Computed values

Gd2O3 [R-3c] / PBEsol / calculated band gap 3.2 eV; vs lab value: Gd2O3 (Ia-3): band gap 5.3 eV (approximate)
Hf4TeS3O20 [Pm] / HSE06@PBE / calculated band gap 3.5 eV
Al2O3 [Pnnm], (010) surface, 9.7 Å film / HSE06@PBE / calculated band gap 4.9 eV; vs lab value: bulk Al2O3 (α, R-3c): band gap 8.8 eV (300 K)
(100) ordered Zr0.5Ti0.5O2 surface [I-4m2], 3.9 Å thick / HSE06 / calculated band gap 5.4 eV; vs lab value: bulk Zr0.5Ti0.5O2 (alloy, Pbcn): band gap 3.65 eV (diffuse reflectance at room temperature)
(11-20) ordered CaCl1.5Br0.5 surface [P-6m2], 7.1 Å thick / PBE0@PBE / calculated band gap 6.2 eV
gamma-LiBO2 / PW91 / calculated band gap 7.4 eV; vs lab value: LiBO2 (P21/c): optical gap 7.56 eV (vacuum-UV transmission cutoff)
Na2BrF [P4/mmm], (110) surface, 8.4 Å film / HSE06@PBE / calculated band gap 6.0 eV
2H-SiC [P63mc] / PBEsol / calculated band gap 2.1 eV; vs lab value: band gap 3.2 eV (2H)
RuIrO4 [Cmmm] / PBEsol / calculated band gap 0.0 eV
(001) rock-salt ZnO surface, 8.7 Å thick / PBE / calculated band gap 0.7 eV; vs lab value: bulk ZnO (wurtzite, P63mc): band gap 3.2 eV
(001) PbGeO3 surface [C2/m], 20.1 Å thick / LDA / calculated band gap 1.1 eV; vs lab value: PbGeO3 (phase not stated): optical gap 3.94 eV (powder, nanostructure, flower-like microstructures of nanorods 100-300 nm wide, optical absorption edge)
(11-20) ZnZrO3 surface [R3c], 10.6 Å thick / LDA / calculated band gap 3.2 eV
PbSb2Te4 [R-3m], atomically thin sheet, 2L / r2SCAN / calculated band gap 0.5 eV
(001) wolframite InTaO4 surface, 7.8 Å thick / r2SCAN / calculated band gap 3.2 eV
InGa2Al3P6 [P31m] / r2SCAN / calculated band gap 1.9 eV
PbSnO3 [Cmcm] / r2SCAN / calculated band gap 2.5 eV; vs lab value: PbSnO3 (Fd-3m): band gap 2.8 eV (powder, UV-vis diffuse reflectance)